Calculated properties

With PBE0@PBE, we obtain for a two-dimensional (2D) nanosheet of Al2GaIn3Se4Te2 (+3% uniaxial strain along a shortest lattice vector, other dimensions held) an ionisation energy of 6.42 eV.

Calculations on CoMnO6Sn2 [R3] with DFT (PBEsol) yield a unit-cell edge length a of 5.285 Å, a lattice parameter c of 14.23 Å, a mass density of 6.474 g/cm^3, an average nearest-neighbour interatomic distance of 2.041 Å, a min. O–1NN distance of 2.023 Å and a maximum first-shell O–neighbour separation r_max of 2.258 Å.

Calculations on Ge5Si [I-4m2] (at 3 GPa) with GW (G₀W₀@PBE) yield a theoretical bandgap energy of 0.82 eV.

With r2SCAN meta-GGA, we obtain for CuAu-ordered Ga2AsP [P-4m2] a unit-cell edge length a of 3.929 Å, a lattice parameter c of 5.559 Å, a mass density of 4.747 g/cm^3 and an average nearest-neighbour interatomic distance of 2.393 Å.

With DFT (PBEsol), we obtain for ordered CsPbCl1.5I0.5Br [Pmm2] (+2% biaxial strain in the (001) plane) a me* of 0.23 m_e.

With DFT (PBEsol), we obtain for ordered In0.75Ga0.25As [R3m] a formation enthalpy of -0.21 eV/atom.

Calculations on Ga5In2P7 [R3m] (+3% uniaxial strain along [1-100]) with GFN1-xTB (tight binding) yield a strain energy per atom of 5.975 meV per atom and a uniaxial stress σ (positive in tension) of 2.770 GPa.

Experiment gives unstrained Sb2Te3 (rhombohedral, R-3m) a highest zone-centre phonon of 165 cm⁻¹ (Raman spectroscopy). Calculations on Sb2Te3 [R-3m] (+2% biaxial strain in the (0001) plane, other dimensions held) with PBE+D3(BJ) (remark: without LO-TO splitting) yield a highest Γ-point phonon frequency of 161 cm⁻¹.

Calculations on BiClSe [Pnma] with DFT (PBE) yield a me* of 0.33 m_e.

Calculations on Pd4Se3S5 [R3] (-0.8% biaxial strain in the (0001) plane) with DFT (PBEsol) yield a D(E) averaged from about 0.4 eV below to about 0.4 eV above EF of 0.579 states/eV per atom, a strain energy per atom of 1.034 meV per atom and a half-trace of the in-plane stress tensor (compression negative) of -1.069 GPa.

Calculations on Co2Ag3Al [P2/m] with DFT-LDA yield a formation enthalpy of 0.18 eV/atom.

Calculations on AsIn2N [R3m] (-1.5% biaxial strain in the (11-20) plane) with PET-MAD-S 1.6 (machine-learned potential) yield a strain energy per atom of 4.416 meV per atom and a half-trace of the in-plane stress tensor (compression negative) of -2.297 GPa.